Computed values

Calculations on L12 scandium trialuminide with DFT (PBEsol) yield a C44 of 75.77 GPa, a VRH Poisson's ratio of 0.184, a vL (polycrystal) of 7.830 km s⁻¹, a polycrystalline transverse sound velocity of 4.871 km s⁻¹ and a θD from elastic constants of 623.0 K. In experiments on ScAl3 (Pm-3m), the Poisson's ratio is 0.22 (L1_2, 298 K).
Calculations on AlB2-type VB2 (space group P6/mmm) (at 5 GPa) with PET-OMAD-S (machine-learned potential) yield a C44 of 243.0 GPa, a VRH Poisson's ratio of 0.169, a vL (polycrystal) of 10.64 km s⁻¹, a polycrystalline transverse sound velocity of 6.717 km s⁻¹ and a θD from elastic constants of 1123 K. In experiments on VB2 (P6/mmm) at ambient pressure, the Debye temperature is 693 K (calorimetric, low temperature, acoustic modes only convention, low-temperature heat capacity).
With DFT (PBE), we obtain for rock-salt ZrC (space group Fm-3m) a C44 of 154.8 GPa, a VRH Poisson's ratio of 0.204, a vL (polycrystal) of 8.220 km s⁻¹, a polycrystalline transverse sound velocity of 5.013 km s⁻¹ and a θD from elastic constants of 701.3 K. In the lab, ZrC (Fm-3m) shows a C44 of 159 GPa (rock salt, single crystal), a Poisson's ratio of 0.19 (298 K), a longitudinal speed of sound of 8.24 km/s (298 K) and a Debye temperature of 649 K (calorimetric, per gram-atom of alloy, low-temperature heat capacity).
Calculations on TiTa2Ru3 (space group P4/mmm) with PET-OMAD-S (machine-learned potential) yield a C44 of 87.93 GPa, a VRH Poisson's ratio of 0.362, a vL (polycrystal) of 5.065 km s⁻¹, a polycrystalline transverse sound velocity of 2.356 km s⁻¹ and a θD from elastic constants of 320.3 K.
With DFT (PBEsol), we obtain for CdTl2Te4 (space group I-4) a C44 of 17.34 GPa, a VRH Poisson's ratio of 0.280, a vL (polycrystal) of 2.425 km s⁻¹, a polycrystalline transverse sound velocity of 1.341 km s⁻¹ and a θD from elastic constants of 136.0 K.
Calculations on NbRuAl2 (space group I-4m2) with PET-OMat-S (machine-learned potential) yield a C44 of 57.87 GPa and a VRH Poisson's ratio of 0.381.
Calculations on TaW2Nb (space group F-43m) with DFT (PBEsol) yield a C44 of 65.59 GPa, an unscreened plasma energy averaged over polarisation directions of 8.059 eV, a product of resistivity and electron mean free path, averaged over directions of 6.442 10⁻¹⁶ Ω m², a VRH Poisson's ratio of 0.360, a vL (polycrystal) of 4.739 km s⁻¹ and a polycrystalline transverse sound velocity of 2.217 km s⁻¹.
With PET-OMat-S (machine-learned potential), we obtain for Ti2HfCN2 (space group I4/mmm) a C44 of 149.3 GPa, a VRH Poisson's ratio of 0.229, a vL (polycrystal) of 7.642 km s⁻¹, a polycrystalline transverse sound velocity of 4.531 km s⁻¹ and a θD from elastic constants of 678.3 K.
Calculations on alpha-zirconium (under 4.5 GPa pressure) with PET-OMAD-S (machine-learned potential) yield a C44 of 24.90 GPa, a VRH Poisson's ratio of 0.379, a vL (polycrystal) of 4.423 km s⁻¹, a polycrystalline transverse sound velocity of 1.956 km s⁻¹ and a θD from elastic constants of 236.7 K. In experiments on Zr (P63/mmc) at ambient pressure, the transverse speed of sound is 2.25 km/s (polycrystal, 293 K) and the Debye temperature is 291 K (compiled low-temperature limit). In experiments on Zr (hexagonal, P63/mmc) at ambient pressure, the longitudinal speed of sound is 4650 m/s (298 K). In experiments on Zr (α (hcp), P63/mmc) at ambient pressure, the C44 is 32.14 GPa (single crystal, 298 K, adiabatic). In experiments on Zr (α, hcp, P63/mmc) at ambient pressure, the Poisson's ratio is 0.33 (polycrystal).
Calculations on osmium(IV) oxide (space group P4_2/mnm) (under 2.5 GPa pressure) with PET-OMAD-S (machine-learned potential) yield a C44 of 89.39 GPa and a VRH Poisson's ratio of 0.377.
Calculations on ZnCS3 (space group R-3c) with MACE-MPA-0+D3(BJ) (machine-learned potential) yield a C44 of 20.35 GPa, a VRH Poisson's ratio of 0.350, a vL (polycrystal) of 5.399 km s⁻¹, a polycrystalline transverse sound velocity of 2.591 km s⁻¹ and a θD from elastic constants of 338.1 K.
Calculations on SrGaSiH (space group P3m1) with PET-OMAD-S (machine-learned potential) yield a C44 of 41.45 GPa, a VRH Poisson's ratio of 0.202, a vL (polycrystal) of 4.921 km s⁻¹, a polycrystalline transverse sound velocity of 3.007 km s⁻¹ and a θD from elastic constants of 376.9 K.
Calculations on layered lithium cobaltate (under 15 GPa pressure) with DFT (PBEsol) yield a C44 of 103.7 GPa, a VRH Poisson's ratio of 0.275, a vL (polycrystal) of 8.298 km s⁻¹, a polycrystalline transverse sound velocity of 4.621 km s⁻¹ and a θD from elastic constants of 790.5 K. When LiCoO2 (R-3m) is measured, the longitudinal speed of sound is 6.96 km/s (roughly, at 95% of full density, by pulse-echo ultrasound, on a textured polycrystal). When LiCoO2 (R-3m) at ambient pressure is measured, the Poisson's ratio is 0.24 (pulse-echo ultrasound) and the transverse speed of sound is 4.088 km/s (polycrystal, 95% dense, ultrasonic pulse-echo).
With r2SCAN meta-GGA, we obtain for fcc copper a C44 of 91.49 GPa, an unscreened plasma energy averaged over polarisation directions of 9.251 eV, a product of resistivity and electron mean free path, averaged over directions of 6.583 10⁻¹⁶ Ω m², a VRH Poisson's ratio of 0.342, a vL (polycrystal) of 5.096 km s⁻¹ and a polycrystalline transverse sound velocity of 2.498 km s⁻¹. In experiments on Cu (Fm-3m), the C44 is 75.39 GPa (single crystal, 300 K), the plasma energy is 8.8 eV (Drude fit to optical data), the Poisson's ratio is 0.33 (fcc, approximate), the longitudinal speed of sound is 5.01 km/s (approximate) and the transverse speed of sound is 2.27 km/s (298 K).
With PET-OMAD-S (machine-learned potential), we obtain for YScIn2N4 (space group R-3m) a C44 of 71.17 GPa, a VRH Poisson's ratio of 0.283, a vL (polycrystal) of 6.531 km s⁻¹, a polycrystalline transverse sound velocity of 3.591 km s⁻¹ and a θD from elastic constants of 512.1 K.
Calculations on Heusler ZrCu2Al with DFT (PBEsol) yield a C44 of 68.38 GPa, a VRH Poisson's ratio of 0.336, a vL (polycrystal) of 5.505 km s⁻¹, a polycrystalline transverse sound velocity of 2.733 km s⁻¹ and a θD from elastic constants of 372.6 K.